DFT-r2SCAN run on tetragonal TaTi2LuO8 [#119] (remark: doubtful) finished: directionally averaged hole effective mass (harmonic mean) = 1.803 m0
DFT-r2SCAN run on tetragonal PbCo4Mn3 [#139] finished: magnetic moment per atom = 1.68 Bohr magnetons per atom
r2SCAN-L run on rhombohedral Al3PtLa2 [#166], at p = 0.5 GPa finished: atomic volume = 21.0 Å3/atom
optB86b-vdW+U run on scheelite-type MoCaO4, -2% (001) biaxial strain finished: calculated minimum direct energy gap = 3.536 eV [expt.: unstrained MoCaO4 (tetragonal scheelite, I41/a): band gap 4.5 eV (single crystal, optical absorption)]
PET-MAD-S 1.6 (machine-learned potential) run on cubic IrRuTiMg [#216], -1% (111) biaxial strain finished: lowest zone-center optical phonon frequency (negative if imaginary) = 173.5 cm⁻¹
DFT-r2SCAN run on tetragonal AlCuNi2 [#119] finished: phonon resistivity ρph perpendicular to c at room temperature = 8.910 micro-ohm cm, e-ph resistivity at room temperature (I ∥ c) = 4.937 micro-ohm cm, electron-phonon mass enhancement parameter λ = 0.172, electron mean free path at room temperature = 13.41 nm
DFT-r2SCAN run on WC-type MoC, +2% (10-10) biaxial strain finished: near-Fermi-level density of states (DOS, window half-width ≈ 0.2 eV) = 0.203 states/eV per atom, mean magnitude of the group velocity on the Fermi surface = 5.550 10⁵ m/s, energy difference ΔE with respect to the unstrained lattice = 20.02 meV atom⁻¹, average in-plane stress (σxx + σyy)/2 (tensile > 0) = 15.07 GPa
DFT-HSE06 run on tetragonal ordered Ga0.5Al0.5N [#123], at p = 3 GPa finished: calculated minimum direct energy gap = 3.842 eV
rVV10 run on trigonal PtPd3S8 [#164] finished: atomic volume = 18.5 Å3/atom
HSEsol run on Ca2ZnNi2 [Immm] finished: lowest zone-center optical phonon frequency (negative if imaginary) = 103.3 cm⁻¹
DFT-HSE06 run on monoclinic HfSnK2TeSe3 [#6] finished: calculated band-gap energy = 0.75 eV
DFT-HSE06 run on rhombohedral VTlF6 [#166], using the TlTaF6 cell parameters finished: calculated minimum direct energy gap = 4.295 eV
DFT-r2SCAN run on rhombohedral LaNaTe2 [#166] finished: lattice thermal conductivity at room temperature, averaged over x, y and z = 1.877 W m⁻¹ K⁻¹, basal-plane (⊥ c) lattice thermal conductivity at room temperature = 2.362 W m⁻¹ K⁻¹, lattice thermal conductivity parallel to c (300 K) = 0.907 W m⁻¹ K⁻¹, κl,avg (300 K, no isotope scattering) = 1.897 W m⁻¹ K⁻¹
DFT-HSE06 run on MgV2O6 [C2/m] finished: calculated band-gap energy = 4.10 eV
r2SCAN+rVV10 run on PtAl4Ga [P4/mmm] finished: near-Fermi-level density of states (DOS, window half-width ≈ 0.2 eV) = 0.251 states/eV per atom
DFT-r2SCAN run on trigonal HfCs2F6 [#164] finished: calculated density = 5.330 g/cm3, average nearest-neighbor distance = 2.241 Å, unit-cell parameter a = 6.365 Å, cell length c = 4.958 Å, mean Hf-site bond distance (CN = 6) = 1.996 Å [expt.: a = 6.39, c = 5 Å (diffraction)]
rVV10 run on MoBr6 [P-31m], at 1.5 GPa (remark: without LO-TO splitting) finished: highest optical phonon frequency at Γ = 225 cm⁻¹
r2SCAN-L run on BeZnS2 [R3m], -1.6% biaxial strain in the (0001) plane finished: energy difference ΔE with respect to the unstrained lattice = 5.472 meV atom⁻¹, average in-plane stress (σxx + σyy)/2 (tensile > 0) = -2.942 GPa
r2SCAN+SOC run on monoclinic CuW2Ta2 [#12] finished: near-Fermi-level density of states (DOS, window half-width ≈ 0.2 eV) = 0.812 states/eV per atom
DFT-r2SCAN run on trigonal Cu2Ni2Ge [#164] finished: calculated density = 8.246 g/cm3, average nearest-neighbor distance = 2.366 Å, unit-cell parameter a = 3.895 Å, cell length c = 4.861 Å, mean Cu-site bond distance (CN = 8) = 2.520 Å
DFT-r2SCAN run on tetragonal AgNi3Ru2 [#123] finished: formation energy per atom = 0.22 eV atom⁻¹
DFT-r2SCAN run on rhombohedral Ba3P2S8 [#166] (remark: without LO-TO splitting) finished: highest optical phonon frequency at Γ = 570 cm⁻¹
CAM-B3LYP+SOC run on monoclinic BiLuAgLiTe4 [#10] finished: calculated band-gap energy = 2.09 eV
DFT-r2SCAN run on monoclinic Ca3SrCl4Br4 [#8] finished: εs = 6.6
DFT-PBEsol run on cubic SnNiSc [#216] finished: B0 = 106 GPa
DFT-HSE06 run on trigonal Co2TaP2 [#164] finished: near-Fermi-level density of states (DOS, window half-width ≈ 0.2 eV) = 0.367 states/eV per atom, VRH shear modulus G = 112.7 GPa, VRH-averaged elastic modulus E = 292.3 GPa, elastic stiffness c11 = 372.1 GPa, elastic stiffness c12 = 159.3 GPa, elastic stiffness c13 = 180.6 GPa
PET-OMat-S (machine-learned potential) run on cubic GaNiTa [#216], +1% (001) biaxial strain finished: energy difference ΔE with respect to the unstrained lattice = 2.879 meV atom⁻¹, average in-plane stress (σxx + σyy)/2 (tensile > 0) = 2.892 GPa
BLYP run on orthorhombic GaCsH2 [#63] (remark: doubtful: it includes the strain energy of another functional's geometry) finished: formation energy per atom = -0.36 eV atom⁻¹
DFT-HSE06 run on ScCuTe2 [R3m] finished: calculated minimum direct energy gap = 1.418 eV
PBEsol on HSE06 bands + spin-orbit coupling run on rhombohedral ordered Ge0.25Si0.75 [#160], -0.8% (0001) biaxial strain (remark: doubtful) finished: hole mobility μh at room temperature (averaged over directions) = 1749 cm² V⁻¹ s⁻¹, μp (∥ strained plane, avg., 300 K) = 2320 cm² V⁻¹ s⁻¹, out-of-plane hole mobility at room temperature (normal to the strain plane) = 607.1 cm² V⁻¹ s⁻¹
DFT (LDA) run on InNb2C MAX phase finished: formation energy per atom = -0.55 eV atom⁻¹
LAK run on tetragonal TiSrO3 [#140] (remark: doubtful: it includes the strain energy of another functional's geometry) finished: formation energy per atom = -3.51 eV atom⁻¹ [expt.: TiSrO3 (perovskite, Pm-3m): formation enthalpy -397 kcal/mol, or -3.44 eV/atom (298 K)]